Calculated properties

Calculations on Ba2ZrSnO6 (#225) with PBEsol yield a calculated band gap Eg of 4.16 eV. Experimentally, BaZr0.5Sn0.5O3 (alloy, Pm-3m) has a band gap of 4.2 eV (UV-vis diffuse reflectance at room temperature).

With HSE06, we obtain for LaPdZn2Al (#44) a calculated band gap Eg of 0.00 eV.

Calculations on ZnCdSSe (#8) with vdW-DF2 yield a calculated band gap Eg of 0.50 eV. In experiments on Cd0.5Zn0.5S0.5Se0.5 (wurtzite, P63mc), the band gap is 2.45 eV (film, 300 K, optical transmission).

Calculations on Mg2LuAg (#216) (at the lattice parameters of Mg2LaAg) with optB86b-vdW yield a near-Fermi-level density of states (DOS, window half-width ≈ 0.2 eV) of 0.709 states/eV per atom and a Fermi-surface average of vF of 5.283 10⁵ m/s.

Calculations on RbVTe3 (#20) with r²SCAN yield a Debye temperature derived from elastic moduli of 135.5 K.

Calculations on Cu2HgZrSe2Te2 (#42) with HSE06 (remark: doubtful: it includes the strain energy of another functional's geometry) yield an E_f of -0.55 eV atom⁻¹.

With r²SCAN, we obtain for half-Heusler ScPdSb (under biaxial strain of +1% in the (001) plane) a mean atomic volume of 21.5 Å³ per atom.

With PBEsol+DMFT, we obtain for BeMn3Se4 (#160) (at the lattice parameters of BeZn3Se4) a calculated band gap Eg of 2.37 eV.

With PET-OMat-S (machine-learned potential), we obtain for Ba3Mn2S6 (I4/mmm) a lowest Γ-point phonon frequency excluding acoustic modes (imaginary reported as negative) of 42.79 cm-1.

Calculations on Y4BNS2 (#10) with r²SCAN (remark: doubtful) yield a bulk resistivity at room temperature of 52.9 uOhm cm.

Calculations on Li2GeI4 (C2/m) with r²SCAN yield a hole effective mass (harmonic mean over directions) of 0.673 m_e.

With r2SCAN+D3(BJ), we obtain for F (#12) (under 4.5 GPa) a lowest Γ-point phonon frequency excluding acoustic modes (imaginary reported as negative) of 133.7 cm-1.

With r2SCAN-L, we obtain for β-BeO (-0.5% strain applied along the [001] axis) an energy relative to the unstrained structure of 0.297 meV atom⁻¹ and a longitudinal stress in uniaxial tension (+) or compression (−) of -2.127 GPa.

Calculations on PdZnSb2 (#164) with PBEsol yield an E_f of -0.26 eV atom⁻¹.

With HSE06+D3, we obtain for HfCl4 (#121) (at the lattice parameters of TiCl4) a calculated band gap Eg of 6.24 eV.

With r2SCAN+D3(BJ), we obtain for K4Se3S (#156) an E_f of -1.14 eV atom⁻¹.

Calculations on K2ZrBr5I (I4mm) with LDA yield a calculated direct gap Eg,dir of 2.287 eV.

With LDA, we obtain for ZrPt3S8 (P-3m1) (remark: doubtful: it relaxed to a cell whose proportions differ from the given one's by over 8%) a mean atomic volume of 17.9 Å³ per atom.

With PBEsol, we obtain for Sr6ZrSe8 (Fm-3m) (on the lattice of Ca6ZrSe8) a calculated band gap Eg of 1.47 eV.

Calculations on NbWMo2 (F-43m) with HSE06 yield a second-order elastic constant C44 of 93.55 GPa, a Poisson's ratio (Voigt–Reuss–Hill average) of 0.310, an aggregate compressional wave velocity VP of 5.940 km s⁻¹, a transverse acoustic velocity vT in polycrystalline form of 3.115 km s⁻¹ and a Debye temperature derived from elastic moduli of 411.6 K.

Calculations on HfMoGe (Pnma) (+1.5% biaxial strain in the (100) plane) with HISS yield a calculated band gap Eg of 0.00 eV.

With PBEsol, we obtain for SnSi4C5 (#156) a hole effective mass (harmonic mean over directions) of 0.606 m_e, an isotropic shear modulus μ (Hill approximation) of 150.6 GPa, a Hill Young's modulus EH of 360.5 GPa, a second-order elastic constant C11 of 422.7 GPa and a second-order elastic constant C12 of 99.56 GPa.

Calculations on AgLaTe2 (#166) with SCAN+rVV10 yield a mean atomic volume of 31.0 Å³ per atom.

Calculations on hexagonal Sb2Te (P-3m1) (+3% biaxial strain in the (0001) plane) with r2SCAN+rVV10 yield a mean atomic volume of 32.6 Å³ per atom.